DFT results

| Compound | Symmetry | System | experimental value | Theory | Remark | Result |
|---|---|---|---|---|---|---|
| Cu1 O6 Rh1 Sr2 | - | slab cut parallel to the (100) plane, about 10 Å thick, with C for the outermost O | - | DFT-LDA | doubtful | net moment 0.13 μB per atom |
| Ba1 In2 Y1 | P4/mmm | Ca-for-Ba substitution, 1 in 8 | - | DFT (PBEsol) | - | substitution energy 0.19 eV |
| Cr1 Pt5 | Cmmm | (0 1 0) surface, 17.5 Å film | - | PET-OMat-S (machine-learned potential) | - | surface energy 1.74 J/m² |
| C1 Ge2 Si7 | R3m | (11-20) surface, 5.6 Å film | - | DFT (PBEsol) | - | work function 4.95 eV |
| Cd1 Pb1 S1 Te1 | R3m | (11-20) surface, 6.3 Å film | - | DFT (PBEsol) | - | theoretical band gap 1.77 eV |
| K2NaFeO3 | Cmme | S substituting for O (next to 1 Fe), 1 in 12 | - | rMS-RPBEl | - | net spin moment of the cell 0.001 μB; largest spin moment on one atom 3.777 μB |
| SrCu2O2 | I41/amd | B substituting for Cu, 12.5% B | SrCu2O2 (I41/amd): optical gap = 3.34 eV (at an unstated temperature, by spectroscopic ellipsometry, on a polycrystal) | HSE06 hybrid DFT | - | theoretical widest gap near the Fermi level 2.149 eV; theoretical gap between filled and empty levels 2.149 eV |
| In1 Pt8 | I4/mmm | (0 0 1) surface, 5.9 Å film | - | HSE06 hybrid DFT | - | density of states within about 0.2 eV of the Fermi level 0.523 states/eV per atom |
| Al4PN3 | Pm-3m | - | - | PET-OMAD-S (machine-learned potential) | - | elastic Debye temperature 930.6 K |
| Au1 In1 Mg2 | P4/mmm | neutral Au vacancy defect, 32-atom cell, from the pure elements | - | optB88-vdW | doubtful: it includes the strain energy of another functional's geometry | defect formation energy 0.96 eV |
| Au1 Pd2 V1 | R3m | - | - | MACE-MPA-0 (machine-learned potential) | without LO-TO splitting | top optical phonon 259 cm⁻¹ |
| Ag4 Al3 Ca2 Mg1 | P-4m2 | - | - | r2SCAN meta-GGA | - | density of states within about 0.4 eV of the Fermi level 0.482 states/eV per atom |